Simulation summary

hexagonal Hf₆VSiC₄ in P-6m2; PET-OMat-S (machine-learned potential); shear modulus (Hill average): 104.3 GPa; Young's modulus (Hill average): 257.2 GPa; elastic constant C11: 306.2 GPa; elastic constant C12: 89.71 GPa; elastic constant C13: 93.31 GPa; elastic constant C33: 277.0 GPa
W2MoSe9 in Cmmm; PET-OMAD-S (machine-learned potential); shear modulus (Hill average): 24.41 GPa; Young's modulus (Hill average): 64.61 GPa
trigonal MgHgO₂ in P3m1; PET-OMat-S (machine-learned potential); shear modulus (Hill average): 30.46 GPa; Young's modulus (Hill average): 82.08 GPa; elastic constant C11: 118.3 GPa; elastic constant C12: 70.27 GPa; elastic constant C13: 59.05 GPa; elastic constant C33: 212.5 GPa
orthorhombic GeTaCSn in Pmm2; MACE-MPA-0 (machine-learned potential) (remark: doubtful: it relaxed to a cell whose proportions differ from the given one's by over 8%); shear modulus (Hill average): 7.33 GPa; Young's modulus (Hill average): 21.26 GPa
tetragonal HgZnSnS₄ in I-4; PET-OMat-S (machine-learned potential); shear modulus (Hill average): 16.37 GPa; Young's modulus (Hill average): 41.44 GPa; elastic constant C11: 40.72 GPa; elastic constant C12: 19.89 GPa; elastic constant C13: 25.09 GPa; elastic constant C33: 46.02 GPa
orthorhombic SnO₂ in Pbca; rigid-ion Morse (force field); shear modulus (Hill average): 95.16 GPa; Young's modulus (Hill average): 244.5 GPa; Poisson's ratio (Hill average): 0.285; longitudinal speed of sound in a polycrystal: 6.866 km/s; transverse speed of sound in a polycrystal: 3.766 km/s; elastic Debye temperature: 539.6 K [expt.: SnO2 (P42/mnm): shear modulus 98 GPa (polycrystal, 293 K), Young's modulus 263 GPa (298 K), Poisson's ratio 0.29 (single crystal, Voigt-Reuss-Hill average of ultrasonic elastic constants); SnO2 (rutile, P42/mnm): longitudinal speed of sound 7.02 km/s, transverse speed of sound 3.75 km/s (polycrystal), Debye temperature 554.8 K (298 K, from elastic constants, Hill average of measured single-crystal constants)]
rhombohedral Y₄AgHg₂In in R-3m; PET-OMat-S (machine-learned potential); shear modulus (Hill average): 21.01 GPa; Young's modulus (Hill average): 56.32 GPa; elastic constant C11: 95.28 GPa; elastic constant C12: 46.36 GPa; elastic constant C13: 36.35 GPa; elastic constant C33: 100.8 GPa
rhombohedral Cu₃NbSe₃S in R3m; PET-OMat-S (machine-learned potential); shear modulus (Hill average): 22.88 GPa; Young's modulus (Hill average): 56.62 GPa; elastic constant C11: 66.13 GPa; elastic constant C12: 20.00 GPa; elastic constant C13: 23.30 GPa; elastic constant C33: 58.17 GPa
monoclinic RbSrFe₄As₄ in C2/m; SevenNet-l3i5 (machine-learned potential); shear modulus (Hill average): 25.02 GPa; Young's modulus (Hill average): 66.10 GPa; Poisson's ratio (Hill average): 0.321; longitudinal speed of sound in a polycrystal: 3.991 km/s; transverse speed of sound in a polycrystal: 2.051 km/s; elastic Debye temperature: 254.3 K
tetragonal NaSrGa₆ in P4/mmm; MACE-MPA-0 (machine-learned potential); shear modulus (Hill average): 18.23 GPa; Young's modulus (Hill average): 46.55 GPa; elastic constant C11: 53.28 GPa; elastic constant C12: 21.68 GPa; elastic constant C13: 27.91 GPa; elastic constant C33: 51.11 GPa
tetragonal Ga₂AlSb₃ in I-4m2; PBE; shear modulus (Hill average): 29.11 GPa; Young's modulus (Hill average): 71.94 GPa; elastic constant C11: 88.03 GPa; elastic constant C12: 15.97 GPa; elastic constant C13: 31.67 GPa
zinc-blende CdSe; r²SCAN; shear modulus (Hill average): 15.10 GPa; Young's modulus (Hill average): 41.29 GPa; elastic constant C11: 63.17 GPa; elastic constant C12: 46.32 GPa; elastic constant C44: 22.30 GPa [expt.: CdSe (F-43m): Young's modulus 53 GPa (film, on GaSb (211)B substrate, nanoindentation); CdSe (P63mc): shear modulus 15.3 GPa]
trigonal Zn₆S₃SeTe₂ in P3m1; PET-OMat-S (machine-learned potential); shear modulus (Hill average): 25.30 GPa; Young's modulus (Hill average): 65.70 GPa; elastic constant C11: 91.30 GPa; elastic constant C12: 42.26 GPa; elastic constant C13: 27.63 GPa; elastic constant C33: 111.9 GPa
tetragonal Ga₂NP in P-4m2; PET-MAD-S 1.6 (machine-learned potential); shear modulus (Hill average): 71.09 GPa; Young's modulus (Hill average): 178.8 GPa; elastic constant C11: 236.6 GPa; elastic constant C12: 46.92 GPa; elastic constant C13: 92.08 GPa; elastic constant C33: 170.4 GPa
InGaAlAs3 in Imm2; PET-OMat-S (machine-learned potential); shear modulus (Hill average): 32.61 GPa; Young's modulus (Hill average): 82.28 GPa; Poisson's ratio (Hill average): 0.262; Vickers hardness (empirical estimate): 4.924 GPa; longitudinal speed of sound in a polycrystal: 4.622 km/s; transverse speed of sound in a polycrystal: 2.627 km/s
orthorhombic TaNbP₂ in Imm2; PBEsol; shear modulus (Hill average): 119.9 GPa; Young's modulus (Hill average): 302.4 GPa; Poisson's ratio (Hill average): 0.262; longitudinal speed of sound in a polycrystal: 6.426 km/s; transverse speed of sound in a polycrystal: 3.651 km/s; elastic Debye temperature: 484.6 K
rhombohedral In₄AlP₅ in R3m; SevenNet-0+D3(BJ) (machine-learned potential); shear modulus (Hill average): 27.48 GPa; Young's modulus (Hill average): 72.58 GPa; elastic constant C11: 106.4 GPa; elastic constant C12: 49.71 GPa; elastic constant C13: 45.18 GPa; elastic constant C33: 113.7 GPa
B2 VRu in Pm-3m; PET-OMat-S (machine-learned potential); shear modulus (Hill average): 68.56 GPa; Young's modulus (Hill average): 186.8 GPa; elastic constant C11: 285.0 GPa; elastic constant C12: 197.5 GPa; elastic constant C44: 92.66 GPa; Poisson's ratio (Hill average): 0.363
h-MgO in P6₃/mmc; PET-MAD-S 1.6 (machine-learned potential); shear modulus (Hill average): 70.96 GPa; Young's modulus (Hill average): 181.2 GPa; energy relative to the rocksalt structure: 60.19 meV/atom [expt.: MgO (Fm-3m): Young's modulus 305 GPa (polycrystal, fully dense); MgO (periclase, Fm-3m): shear modulus 130.3 GPa (298 K)]
hexagonal Sn in P6₃/mmc; LDA; shear modulus (Hill average): 27.80 GPa; Young's modulus (Hill average): 69.40 GPa; elastic constant C11: 85.81 GPa; elastic constant C12: 29.09 GPa; elastic constant C13: 21.92 GPa; elastic constant C33: 96.42 GPa [expt.: Sn (I41/amd): Young's modulus 50 GPa (293 K, annealed); Sn (body-centred tetragonal, I41/amd): shear modulus 19 GPa]
monoclinic ScGaAl₂N₄ in Pm; PBEsol; shear modulus (Hill average): 80.59 GPa; Young's modulus (Hill average): 210.3 GPa; Poisson's ratio (Hill average): 0.305; longitudinal speed of sound in a polycrystal: 8.442 km/s; transverse speed of sound in a polycrystal: 4.473 km/s
rock-salt YN in Fm-3m; PET-MAD-S 1.6 (machine-learned potential); shear modulus (Hill average): 120.5 GPa; Young's modulus (Hill average): 284.8 GPa; elastic constant C11: 309.0 GPa; elastic constant C12: 68.81 GPa; elastic constant C44: 120.8 GPa; Poisson's ratio (Hill average): 0.181
zinc-blende SnGe; GFN1-xTB (tight binding); shear modulus (Hill average): 22.31 GPa; Young's modulus (Hill average): 60.06 GPa; elastic constant C11: 86.21 GPa; elastic constant C12: 54.32 GPa; elastic constant C44: 27.94 GPa; Poisson's ratio (Hill average): 0.346
tetragonal Pt₄SiGe₃ in I4mm; MACE-MPA-0 (machine-learned potential); shear modulus (Hill average): 42.00 GPa; Young's modulus (Hill average): 115.8 GPa; elastic constant C11: 226.0 GPa; elastic constant C12: 116.2 GPa; elastic constant C13: 110.2 GPa; elastic constant C33: 321.7 GPa